First-principles data

Compound, Symmetry, Case, Functional, Remark, Result, observed
Sc3In2N5, "R-3m, No. 166", -, SevenNet-0 (machine-learned potential), -, average volume per atom 12.0 Å³/atom, -
2H-PbI2, P-3m1, -, PET-MAD-S 1.6+D3(BJ) (machine-learned potential), -, average volume per atom 42.7 Å³/atom, volume 41.79 Å³/atom (diffraction)
ScGa2AlO6, "R3, No. 146", "tin substitutional on gallium (Sn_{Ga}) (site 2 of 2), 1 in every 8 substituted", DFT-PBEsol, -, substitutional energy 3.05 eV, -
cubic Ag2O, "Pn-3m, No. 224", "(111) surface, 8.1 Å thick", WC, -, CBM depth below vacuum 4.58 eV, -
AlBN2, -, "(11-20) slab, film thickness ~8 Å, {110}-oriented with respect to the parent cubic axes", DFT-r2SCAN, -, theoretical band-gap energy 2.96 eV, -
Mg2Zn3CdO6, "Cm, No. 8", -, SevenNet-0 (machine-learned potential), -, bulk modulus B 118 GPa, -
LaBiPb2, "P4/mmm, No. 123", -, DFT-r2SCAN, -, theoretical band-gap energy 0.00 eV, -
SiGe, "Imm2, No. 44", -, DFT-PBEsol, -, lattice parameter a 3.926 Å; b-axis lattice constant 3.932 Å; unit cell dimension c 16.67 Å, -
Ge3Si3N8, "Imm2, No. 44", -, DFT-PBEsol, -, lattice parameter a 5.636 Å; b-axis lattice constant 5.660 Å; unit cell dimension c 7.993 Å; density 5.394 g/cc; mean distance to the closest neighbouring atom 1.856 Å; average distance from Ge to its 4 nearest neighbors 1.929 Å, -
vacancy-ordered double perovskite Cs2SnCl6, -, -, DFT-PBE, -, average volume per atom 34.9 Å³/atom, volume 30.97 Å³/atom (diffraction)
CrSiTe3, R-3, "sheet, 3 layers", DFT (LDA), -, magnetic moment 0.60 μB/atom, -
Ca4BiAs, "I4mm, No. 107", -, DFT-PBEsol, -, lattice parameter a 4.652 Å; unit cell dimension c 16.30 Å, -
BTaO4, I41/amd, -, DFT-r2SCAN, -, theoretical band-gap energy 4.04 eV, -
Ga3AlAs2Sb2, "P3m1, No. 156", "(11-20) surface, 10.5 Å thick", PBE+D3, doubtful: it includes the strain energy of another functional's geometry, surface energy per unit area 0.60 J m-2, -
CuBi2LaSe5, "P3m1, No. 156", -, PBE+D3(BJ), -, lattice parameter a 4.196 Å; unit cell dimension c 15.84 Å, -
InGa3Te4, "P3m1, No. 156", "neutral interstitial tellurium (Te_{i}), pure-element reservoirs, 32-atom supercell", PBE+D3, doubtful: it includes the strain energy of another functional's geometry, formation energy E_f 1.54 eV, -